At the PET-OMat-S (machine-learned potential) level, V2Nb3Ta2C7 (No. 160) shows a modulus of rigidity (Hill average) of 178.0 GPa, an isotropic Young's modulus in the Voigt–Reuss–Hill (VRH) scheme of 443.2 GPa, an elastic constant C11 of 514.3 GPa, an elastic constant C12 of 168.4 GPa, an elastic constant C13 of 187.7 GPa and an elastic constant C33 of 488.0 GPa.

According to MACE-MPA-0 (machine-learned potential), OsCoNiSi6 (No. 156) has a modulus of rigidity (Hill average) of 31.30 GPa, an isotropic Young's modulus in the Voigt–Reuss–Hill (VRH) scheme of 88.49 GPa, an elastic constant C11 of 210.5 GPa, an elastic constant C12 of 146.2 GPa, an elastic constant C13 of 142.1 GPa and an elastic constant C33 of 259.7 GPa.

According to PET-OMat-S+D3(BJ) (machine-learned potential), Ga4AlPAs4 (No. 8) has a modulus of rigidity (Hill average) of 40.60 GPa and an isotropic Young's modulus in the Voigt–Reuss–Hill (VRH) scheme of 102.0 GPa.

At the MACE-MPA-0 (machine-learned potential) level, Au3Cu3Sn5In (No. 156) shows a modulus of rigidity (Hill average) of 17.53 GPa, an isotropic Young's modulus in the Voigt–Reuss–Hill (VRH) scheme of 48.50 GPa, an elastic constant C11 of 87.62 GPa, an elastic constant C12 of 65.38 GPa, an elastic constant C13 of 52.00 GPa and an elastic constant C33 of 110.6 GPa.

At the PET-OMat-S (machine-learned potential) level, K2ReI6 (No. 225) (remark: not the ground state) shows a modulus of rigidity (Hill average) of 3.31 GPa, an isotropic Young's modulus in the Voigt–Reuss–Hill (VRH) scheme of 8.99 GPa, an elastic constant C11 of 13.38 GPa, an elastic constant C12 of 9.31 GPa, an elastic constant C44 of 4.58 GPa and a ν_H of 0.359.

At the DFT (r2SCAN) level, Ga3InSb4 (No. 156) (remark: doubtful) shows a modulus of rigidity (Hill average) of 26.15 GPa, an isotropic Young's modulus in the Voigt–Reuss–Hill (VRH) scheme of 66.41 GPa, an elastic constant C11 of 84.09 GPa, an elastic constant C12 of 38.02 GPa, an elastic constant C13 of 20.33 GPa and an elastic constant C33 of 107.2 GPa.

At the SevenNet-l3i5 (machine-learned potential) level, AsNbO4 (No. 65) shows a modulus of rigidity (Hill average) of 72.57 GPa and an isotropic Young's modulus in the Voigt–Reuss–Hill (VRH) scheme of 185.4 GPa.

According to PET-MAD-S 1.6 (machine-learned potential), cubic PbTiO3 (No. 221) has a modulus of rigidity (Hill average) of 96.42 GPa, an isotropic Young's modulus in the Voigt–Reuss–Hill (VRH) scheme of 244.6 GPa, an elastic constant C11 of 294.0 GPa, an elastic constant C12 of 117.0 GPa, an elastic constant C44 of 102.1 GPa and a ν_H of 0.268. Measurements on it find a C11 of 234 GPa (cubic paraelectric, 783 K) and a C44 of 62 GPa (cubic paraelectric, 783 K). Measurements on PbTiO3 (P4mm) find a Young's modulus of 81 GPa (298 K). Measurements on PbTiO3 (perovskite, P4mm) find a Poisson's ratio of 0.2 (ceramic, approximate).

According to SevenNet-l3i5 (machine-learned potential), CdIn2Se2Te2 (C2) has a modulus of rigidity (Hill average) of 11.83 GPa, an isotropic Young's modulus in the Voigt–Reuss–Hill (VRH) scheme of 30.04 GPa, a ν_H of 0.269, a polycrystalline P-wave velocity of 2.669 km s⁻¹, a v_t (polycrystal) of 1.500 km s⁻¹ and a Debye temperature from elastic constants of 153.3 K.

At the MACE-MPA-0 (machine-learned potential) level, KLiBi2O6 (No. 146) shows a modulus of rigidity (Hill average) of 37.12 GPa, an isotropic Young's modulus in the Voigt–Reuss–Hill (VRH) scheme of 93.01 GPa, an elastic constant C11 of 120.7 GPa, an elastic constant C12 of 42.68 GPa, an elastic constant C13 of 33.53 GPa and an elastic constant C33 of 106.2 GPa.

At the DFT (PBE) level, α-quartz GeO2 shows a modulus of rigidity (Hill average) of 25.83 GPa, an isotropic Young's modulus in the Voigt–Reuss–Hill (VRH) scheme of 63.14 GPa, an elastic constant C11 of 58.97 GPa, an elastic constant C12 of 20.60 GPa and an elastic constant C13 of 23.93 GPa. As measured, GeO2 (P3121) has a C11 of 64 GPa (single crystal, Brillouin scattering), a C12 of 22 GPa (single crystal, Brillouin scattering) and a C13 of 32 GPa (single crystal, Brillouin scattering). As measured, GeO2 (amorphous) has a shear modulus of 18 GPa. As measured, GeO2 (amorphous, vitreous) has a Young's modulus of 43.3 GPa (298 K).

According to MACE-MPA-0 (machine-learned potential), HfOS (P213) has a modulus of rigidity (Hill average) of 60.12 GPa, an isotropic Young's modulus in the Voigt–Reuss–Hill (VRH) scheme of 157.2 GPa, an elastic constant C11 of 218.8 GPa, an elastic constant C12 of 94.16 GPa, an elastic constant C44 of 58.69 GPa and a ν_H of 0.307.